First-principles data

PBE+U predicts that orthorhombic K₄MnCu₃F₁₂ (space group Cmmm) has an average volume per atom of 14.1 Å^3/atom. vdW-DF-C09 predicts that SiSn (space group Pmma) (-2.4% biaxial strain in the (100) plane) has a strain energy of 12.61 meV atom⁻¹ and a mean biaxial stress (tension positive) of -3.143 GPa. r²SCAN predicts that In2PAs (space group P-4m2) (+2% uniaxial strain along [001]) has a strain energy of 1.895 meV atom⁻¹ and a stress along the uniaxial loading direction (positive for tension) of 1.165 GPa. GGA-PBE gives tetragonal BaMnPd₂ (space group P4/mmm) a magnetic moment per atom of 1.12 μ_B/atom. GGA-PBE gives hexagonal BaVSe₃ (+2% biaxial strain parallel to (0001)) an electronic DOS in a window of about ±0.2 eV centered on the Fermi energy of 0.831 states/eV per atom, a spin polarisation of the electronic states near the Fermi level of 76.17 %, a strain energy of 4.856 meV atom⁻¹ and a mean biaxial stress (tension positive) of 1.491 GPa. GGA-PBEsol predicts that orthorhombic ordered SrZr₀.₅Ti₀.₅O₃ (space group Pmm2) has an enthalpy of formation of -3.27 eV per atom. WC predicts that Mg3Zn5O8 (space group Pm) (+2% biaxial strain in the (001) plane) has an average volume per atom of 12.4 Å^3/atom. r²SCAN gives cubic strontium tin oxide (space group Pm3̄m) (remark: doubtful) a directional harmonic mean hole mass ⟨1/mh*⟩⁻¹ of 1.029 m0. AM05 predicts that orthorhombic ordered Ba₀.₅Sr₀.₅RuO₃ (space group Amm2) ([001], [010] shear strain component = +3%) has an electronic DOS in a window of about ±0.2 eV centered on the Fermi energy of 0.600 states/eV per atom. HSE gives hexagonal TiSiC₂ (space group P6₃mc) (+2% biaxial strain in (0001), no Poisson relaxation) a calculated smallest valence-to-conduction band gap at the same k-point of 1.915 eV. r²SCAN gives monoclinic Na₃In₂Cl₅ (space group C2/m) (lattice fixed to that of Na₃Ag₂Cl₅) a calculated smallest valence-to-conduction band gap at the same k-point of 2.895 eV. GGA-PBE gives orthorhombic ZrVSiGe (space group Pmm2) an electronic DOS in a window of about ±0.2 eV centered on the Fermi energy of 0.559 states/eV per atom. PET-OMat-S+D3(BJ) (machine-learned potential) predicts that orthorhombic Al₂NP (space group Amm2) (remark: doubtful: it relaxed to a cell whose proportions differ from the given one's by over 8%) has an average volume per atom of 15.4 Å^3/atom. GGA-PBE predicts that zinc blende boron nitride (-1% biaxial strain parallel to (001)) has an average volume per atom of 5.9 Å^3/atom. Experimentally, unstrained BN (F-43m) has a volume of 5.91 Å³/atom (diffraction). GGA-PBEsol predicts that argutite (germanium(IV) oxide) (+2.4% biaxial strain parallel to (001)) has a strain energy of 10.44 meV atom⁻¹ and a mean biaxial stress (tension positive) of 7.402 GPa. DFT-LDA predicts that monoclinic CdMnTe₂ (space group Cm) (+1.5% biaxial strain parallel to (001)) (remark: doubtful) has a directional harmonic mean hole mass ⟨1/mh*⟩⁻¹ of 0.367 m0. GGA-PBE predicts that trigonal tellurium (ε = +2.4% along [11̄00], all other strain components zero) has a lowest ω_opt(Γ) (< 0 if imaginary) of 79.63 cm-1. GGA-PBE predicts that rhombohedral YScInAlO₆ (space group R3) (uniaxial strain ε = +3% along [11̄00]) has a CBM effective mass of 0.45 m0. DFT-LDA gives cubic ordered Mg₀.₅Cd₀.₅Ni₂O₄ (space group F4̄3m) a calculated band gap of 0.00 eV. MACE-MPA-0 (machine-learned potential) gives Ba2FeTaO6 (space group P4/mmm) an average volume per atom of 13.9 Å^3/atom. MACE-MPA-0 (machine-learned potential) predicts that trigonal TaNbC (space group P3m1) (P3m1 ordering, 40% unlike pairs) has an average volume per atom of 13.9 Å^3/atom. GGA-PBE gives tetragonal SiZrO₄ (space group I4̄m2) a volumetric mass density of 4.340 g/cm³, a mean nearest-neighbour distance of 1.845 Å, a cell length a of 3.753 Å, a unit cell dimension c of 9.958 Å and a mean bond length between the Si site and its 6 nearest neighbours of 1.850 Å. Experimentally, SiZrO4 (zircon, I41/amd) has a density of 4.68 g/cm³ (theoretical density). GGA-PBEsol predicts that orthorhombic ordered In₀.₇₅Al₀.₂₅Sb (space group Pmm2) (-1.5% biaxial strain parallel to (100)) has a strain energy of 4.817 meV atom⁻¹ and a mean biaxial stress (tension positive) of -1.374 GPa. GGA-PBEsol gives trigonal Sb₃Al₃P₅As (space group P3m1) an average volume per atom of 25.1 Å^3/atom. PBEsol+U gives CrF3 (space group R-3c) a maximum local spin moment of 2.419 μB. In the lab, it shows an ordered moment of 3 μB (for Cr, 4.2 K). r²SCAN predicts that ThPt2Si2 (space group I4/mmm) (-1.2% biaxial strain in the (100) plane) has a unit cell dimension c of 9.787 Å, a volumetric mass density of 12.70 g/cm³, a mean nearest-neighbour distance of 2.572 Å, a minimum distance from Th to its nearest neighbors of 3.207 Å, a maximum distance from Th to its first-shell neighbors of 3.279 Å and an out-of-plane strain normal to (100) of 1.214 %. GGA-PBE predicts that cubic Ag₃Hg (space group Pm3̄m) has an electronic DOS in a window of about ±0.2 eV centered on the Fermi energy of 0.265 states/eV per atom, a Fermi-surface average of vF of 13.14 10⁵ m/s, a GH of 22.44 GPa, a polycrystalline Young's modulus (Hill) of 61.78 GPa, a c11 of 99.70 GPa and a c12 of 74.93 GPa. GGA-PBE gives orthorhombic SiWO₅ (space group Amm2) (remark: doubtful: it includes the strain energy of another functional's geometry) an enthalpy of formation of -2.00 eV per atom. GGA-PBEsol predicts that HfNbCN (space group P4/mmm) has a cell length a of 3.152 Å, a unit cell dimension c of 4.512 Å, a volumetric mass density of 11.02 g/cm³, a mean nearest-neighbour distance of 2.228 Å, a minimum distance from N to its nearest neighbors of 2.228 Å and a maximum distance from N to its first-shell neighbors of 2.256 Å. GW (G0W0@PBE) gives 4H-carborundum (-0.5% biaxial strain parallel to (0001)) a calculated band gap of 3.04 eV. Experimentally, unstrained SiC (4H, P63mc) has a band gap of 3.25 eV (298 K). GGA-PBEsol predicts that orthorhombic WTiC (space group Pna2₁) has an electronic DOS in a window of about ±0.4 eV centered on the Fermi energy of 0.443 states/eV per atom. GGA-PBEsol gives monoclinic NbMo₃As₄ (space group Pm) (-0.5% biaxial strain parallel to (001)) an average volume per atom of 16.2 Å^3/atom.